First-principles data

rutile germanium dioxide (No. 136), +0.75% axial strain in the [110] direction by DFT (PBE) -> volume 10 Å³ per atom; vs observed: unstrained GeO2 (P42/mnm): volume = 9.26 Å³/atom (diffraction)